How well do first-principles methods describe PbGa2O4 (Ama2)?

Volume
- experiment: 15.07 Å³/atom (diffraction)
- calculated, AFQMC on the volume (with the RPA's size correction): 15.08 Å³/atom
- calculated, r2SCANh: 15.06 Å³/atom
- calculated, SevenNet-l3i5 (machine-learned potential): 15.8 Å³/atom
- calculated, r2SCAN: 15.15 Å³/atom
- calculated, HSE06: 15.37 Å³/atom
- calculated, PBEsol: 15.05 Å³/atom
- calculated, MACE-MPA-0 (machine-learned potential): 15.9 Å³/atom
- calculated, r2SCAN+rVV10: 14.73 Å³/atom
- calculated, PBE: 15.86 Å³/atom
- calculated, LDA: 14.52 Å³/atom